DFT results

Crystal & Space group & Case & Theory & Remark & Result & lab value \\
\hline
Al$_{5}$B$_{20}$C$_{2}$N$_{23}$ & P1, triclinic & far pair & CHGNet 0.3.0 (machine-learned potential) & - & interaction energy of the pair (negative for attraction) -0.146 eV & - \\
MgHfTi2O7 & C2 & F substituting for O (site 1 of 4), 1 in 21 & HSE06 & - & computed widest gap near the Fermi level 3.595 eV; computed gap between filled and empty levels 1.907 eV; net spin moment of the cell 1 μB; largest spin moment on one atom 0.668 μB & - \\
Y$_{2}$TeSe & P4mm, tetragonal & (110) slab, 14.5 Å film & PBEsol & - & surface energy 0.5 J/m² & - \\
MgY5Sc4 & P4/mmm & (110) surface, 7.3 Å film & WC & - & work function 2.3 eV & - \\
MnRuIrGe & F$\bar{4}$3m, cubic & - & PBEsol & - & energy of formation -0.2 eV per atom & - \\
IrCo$_{6}$Ni & P$\bar{6}$m2, hexagonal & V$_{\mathrm{Co}}$[0] defect (site 1 of 2), 24-atom cell, from the pure elements & HSE06 & doubtful: it includes the strain energy of another functional's geometry & defect formation energy 0.2 eV & - \\
Te$_{3}$SeO$_{8}$ & Pm, monoclinic & - & RS-DDH & - & median energy of the optical transitions 8.436 eV & - \\
CdZn$_{4}$S$_{5}$ & Imm2, orthorhombic & (100) slab, 7.7 Å film & HSEsol & - & computed smallest direct gap 3.260 eV & CdZn4S5 (alloy, F-43m): band gap 3.25 eV (film, 190 nm, optical absorption) \\
In$_{5}$Ga$_{3}$PAs$_{7}$ & Pmm2, orthorhombic & Si$_{\mathrm{Ga}}$ defect (next to 3 As and 1 P), 1 in 6 & r²SCAN & doubtful & substitution energy 1.4 eV & - \\
YGaSe2 & R3m & - & HSE06 & - & volume 27 Å³ per atom & - \\
AuAgGe$_{4}$P$_{4}$ & P2/c, monoclinic & - & PBEsol & - & density of states within about 0.4 eV of the Fermi level 0.317 states/eV per atom & - \\
In$_{3}$Al$_{2}$P$_{2}$As$_{3}$ & Imm2, orthorhombic & (100) slab, 6.2 Å film & HISS & - & electron affinity 4.6 eV & - \\
Sr3Pt7Zn2 & C2/m & - & r2SCAN+rVV10 & - & density of states within about 0.4 eV of the Fermi level 0.430 states/eV per atom & - \\
AgH$_{3}$NBr & P2$_{1}$/m, monoclinic & (010) slab, 11.8 Å film & vdW-DF2 & - & electron affinity 3.3 eV & - \\
RbLaSiC4N8 & I-4 & neutral Rb interstitial, 30-atom cell & r²SCAN & - & largest shift of a host atom 0.147 Å & - \\
HfSnGe$_{2}$O$_{8}$ & Cmmm, orthorhombic & - & PBEsol & - & hole mass (harmonic mean over directions) 1.537 m_e; shear modulus (Hill average) 109.2 GPa; Young's modulus (Hill average) 280.8 GPa; Poisson's ratio (Hill average) 0.285; longitudinal speed of sound in a polycrystal 7.082 km/s & - \\
LiCu$_{3}$TiTe$_{4}$ & P$\bar{4}$3m, cubic & Li$_{\mathrm{Ti}}$[0] defect, 36-atom cell & SCAN+rVV10 & - & computed widest gap near the Fermi level 1.003 eV; computed gap between filled and empty levels 0.000 eV & undoped LiCu3TiTe4 (P-43m): band gap 1.34 eV (powder, diffuse reflectance) \\
ScInCrF$_{6}$ & C2, monoclinic & F$_{\mathrm{i}}$[0] defect, 27-atom cell, from the pure elements & r2SCAN+rVV10 & doubtful: it includes the strain energy of another functional's geometry & defect formation energy -4.3 eV & - \\
Ca3La3Pd4 & C2 & neutral La vacancy (site 1 of 2), 30-atom cell, from the pure elements & PBEsol & - & defect formation energy 2.5 eV & - \\
GeAl$_{2}$O$_{4}$ & Ama2, orthorhombic & V$_{\mathrm{O}}$[0] defect (site 3 of 3), 42-atom cell, from the pure elements & LDA & doubtful: it includes the strain energy of another functional's geometry & defect formation energy 6.4 eV & - \\
YMo$_{2}$Si$_{2}$C & P4/mmm, tetragonal & - & HSE06 & - & density of states within about 0.4 eV of the Fermi level 0.357 states/eV per atom & - \\
Cu3NiTeSe3 & R3m & - & MACE-MPA-0 (machine-learned potential) & - & transverse speed of sound in a polycrystal 1.444 km/s; elastic Debye temperature 169.7 K & - \\
GaAl$_{3}$As$_{3}$Sb & Pmm2, orthorhombic & - & TM & - & computed widest gap near the Fermi level 0.983 eV; computed gap between filled and empty levels 0.983 eV & - \\
L12 TiPt3 & Pm-3m & Li substituting for Pt, 1 in 24 & optB86b-vdW & doubtful: it includes the strain energy of another functional's geometry & substitution energy 0.5 eV & - \\
HfZr$_{4}$NbN$_{6}$ & P3m1, trigonal & V$_{\mathrm{Zr}}$[0] defect (site 3 of 4), 36-atom cell & PBEsol & - & density of states within about 0.4 eV of the Fermi level 0.296 states/eV per atom & - \\
Pb$_{8}$Se$_{3}$Te$_{5}$ & P2/m, monoclinic & - & HSE06 & - & onset of strong absorption (10 per μm) 1.666 eV; reflectance at 589 nm 58.28 %; refractive index at 589 nm 6.667; extinction coefficient at 589 nm 2.267; refractive index at 193 nm 1.037; extinction coefficient at 193 nm 1.248 & - \\
SrCa5Mg4 & P4/mmm & - & SevenNet-l3i5 (machine-learned potential) & - & bulk modulus 21 GPa & - \\
RbSnCl$_{3}$ (rubidium tin trichloride) & R$\bar{3}$, rhombohedral & Tl$_{\mathrm{Sn}}$ defect, 12.5% Tl & r²SCAN & - & lattice constant a 8.080 Å; lattice constant c 19.51 Å; mean distance from the doped site to its 3 nearest neighbours 3.084 Å; change in volume per atom -1.728 % & - \\
Y$_{5}$CN$_{4}$ & R$\bar{3}$m, rhombohedral & - & r²SCAN & - & lowest optical phonon at the zone centre (negative if imaginary) 87.56 cm⁻¹ & - \\
Pd$_{2}$P & Fm$\bar{3}$m, cubic & (111) slab, 16.3 Å film & r2SCAN+D3(BJ)-ATM & - & surface energy 1.0 J/m² & - \\
NbVMo$_{2}$B$_{4}$ & Amm2, orthorhombic & (010) slab, 7.9 Å film & r²SCAN & - & surface energy 4.1 J/m² & - \\
ZrTi$_{2}$Sn$_{2}$S$_{10}$ & C2/m, monoclinic & 2D slab, 1 layer & r2SCAN+rVV10 & - & ionization potential 6.7 eV & - \\